Calculations on BaSrZr2S6 (P-6m2, No. 187) with DFT (LDA) (remark: doubtful: it includes the strain energy of another functional's geometry) yield a formation enthalpy of -1.83 eV per atom.

With DFT-PBEsol, we obtain for VNbO4 (Cmmm) (-1% uniaxial strain along [100]) a magnetic moment of 0.30 Bohr magnetons per atom.

Calculations on Ni6SbTe2 (I4mm) (-1% biaxial strain in the (110) plane) with DFT (LDA) yield a density of states N(E) averaged over approximately EF ± 0.2 eV of 0.641 states/eV per atom, an energy difference ΔE with respect to the unstrained lattice of 1.454 meV/atom and a direction-averaged in-plane stress σip (positive for tension) of -1.736 GPa.

Calculations on Mg3SbH3 (Pm-3m, No. 221) with DFT (LDA) yield a formation enthalpy of 0.14 eV per atom.

Calculations on wurtzite gallium arsenide with PBE+D4 yield a V/N of 22.7 A^3/atom. Experimentally, GaAs (F-43m) has a volume of 22.59 Å³/atom (diffraction).

With vdW-DF-cx, we obtain for w-boron nitride (P63mc, No. 186) (under biaxial strain of +1.6% in the (11-20) plane, other dimensions fixed) an average electron effective mass of 0.42 m0.

With MEAM (force field), we obtain for PdNi6 (Immm) a VRH shear modulus G of 80.75 GPa, a Young's modulus E in the Hill approximation of 211.8 GPa, an isotropic Poisson ratio (VRH) of 0.312, a speed of sound (longitudinal, polycrystalline) of 5.604 km/s, a polycrystalline transverse sound velocity of 2.932 km/s and a Debye characteristic temperature from elastic data of 431.6 K.

Calculations on cubic CsPbBr3 (Pm-3m) (+3.6% shear strain between [110] and [001]) with PBE+D3 yield an energy difference ΔE with respect to the unstrained lattice of 1.139 meV/atom and a shearing stress of 0.243 GPa.

With DFT (LDA), we obtain for YInGa4Al2N8 (Pm, No. 6) (under uniaxial strain of +2.4% in the [100] direction) a harmonic average of the effective mass of holes over crystal directions of 0.860 m0.

With SevenNet-0 (machine-learned potential), we obtain for Mn6NaZnN2 (P4/mmm, No. 123) a C11 of 131.1 GPa, a C12 of 23.50 GPa, a C13 of 56.57 GPa, a C33 of 167.6 GPa and a C44 of -13.64 GPa.

With DFT-PBE, we obtain for HgZnSeTe (R3m, No. 160) a calculated density of 6.554 g/cm^3, an average nearest-neighbor distance of 2.585 Å, a lattice parameter a of 4.398 Å, a c of 21.45 Å and an average distance from the Hg site to its 4 nearest neighbors of 2.750 Å.

Calculations on In3Te2S (P-3m1, No. 164) ((0001) biaxial strain, ε = -1.5%) with DFT-PBE yield a V/N of 28.1 A^3/atom.

Calculations on CsCl-type YZn with DFT-r2SCAN yield a V/N of 22.6 A^3/atom. Experimentally, YZn (Pm-3m) has a volume of 22.90 Å³/atom (diffraction).

With DFT-PBE, we obtain for ErFe5Al7 (Imm2) a lattice parameter a of 5.007 Å, a unit-cell parameter b of 8.636 Å and a c of 8.625 Å.

Calculations on manganese (Im-3m, No. 229) with DFT-PBE yield a bulk modulus B0 of 272 GPa. As measured, Mn (I-43m) has a bulk modulus of 118 GPa (293 K).

Calculations on K4BeP2 (R-3m) with PET-OMat-S (machine-learned potential) yield a V/N of 32.7 A^3/atom. Measurements on K4BeP2 (R-3m) find a volume of 32.36 Å³/atom (diffraction).

With DFT-r2SCAN, we obtain for AlBNP (P3m1, No. 156) ((0001) biaxial strain, ε = -2%) a harmonic average of the effective mass of holes over crystal directions of 0.373 m0, an energy difference ΔE with respect to the unstrained lattice of 14.01 meV/atom and a direction-averaged in-plane stress σip (positive for tension) of -10.04 GPa.

Calculations on WMo3 (Immm) with SevenNet-l3i5 (machine-learned potential) yield a formation enthalpy of -0.03 eV per atom.

With PBE+D3(BJ), we obtain for WMoSe2Te2 (Imm2) (+2% uniaxial strain along [001]) a lattice parameter a of 3.379 Å, a unit-cell parameter b of 26.65 Å, a c of 5.960 Å, a calculated density of 8.578 g/cm^3, an average nearest-neighbor distance of 2.599 Å and a d_min(W–first shell) of 2.544 Å.

With DFT-PBEsol, we obtain for SrPbTi2O6 (P4/mmm, No. 123) (remark: doubtful) an average electron effective mass of 0.61 m0.

Calculations on CoAg2Al3 (P3m1, No. 156) (under uniaxial strain of -3% in the [1-100] direction) with EAM (force field) (remark: doubtful: it relaxed to a cell whose proportions differ from the given one's by over 8%) yield an energy difference ΔE with respect to the unstrained lattice of 5.459 meV/atom and a uniaxial tensile stress (negative in compression) of -3.642 GPa.

Calculations on sodium fluoride (Fm-3m, No. 225) (at the lattice parameters of AgF) with HSEsol+SOC yield a calculated energy band gap of 7.52 eV. Measurements on unstrained NaF (Fm-3m) find a band gap of 11.5 eV.

With PW91, we obtain for TiZrO4 (R-3m, No. 166) a V/N of 10.3 A^3/atom.

Calculations on tungsten phosphide (I41md, No. 109) with DFT-PBEsol yield a formation enthalpy of -0.45 eV per atom.

With LAK, we obtain for Cd2AsI (P-6m2, No. 187) (at p = 0.5 GPa) a density of states N(E) averaged over approximately EF ± 0.2 eV of 0.168 states/eV per atom and a Fermi-surface average of vF of 4.498 10⁵ m/s.

With DFT (LDA), we obtain for Rb4PtPdC4 (P-3m1, No. 164) ((0001) biaxial strain, ε = -1.5%) a calculated minimum direct band gap of 1.311 eV.

Calculations on KTe2O6 (Fd-3m) with MACE-MPA-0 (machine-learned potential) yield a min. optical phonon freq. at Γ (imag. as negative) of 42.27 1/cm.

Calculations on CaF2-type cobalt disilicide (under biaxial strain of +1.6% in the (001) plane, other dimensions fixed) with WC yield a density of states N(E) averaged over approximately EF ± 0.2 eV of 0.354 states/eV per atom and a Fermi-surface average of vF of 7.303 10⁵ m/s.

Calculations on AuCuSbBi (P3m1, No. 156) with WC yield a V/N of 22.0 A^3/atom.

With PET-OMat-S (machine-learned potential), we obtain for Sr2CdWO6 (Imm2, No. 44) a V/N of 14.6 A^3/atom.

Calculations on BeTe (F-43m) with HSE06@PBE yield a calculated energy band gap of 2.58 eV. In experiments on it, the band gap is 2.8 eV (indirect).

Calculations on Cd6Se5Te (Cm, No. 8) with Stillinger-Weber (force field) yield a min. optical phonon freq. at Γ (imag. as negative) of 55.47 1/cm.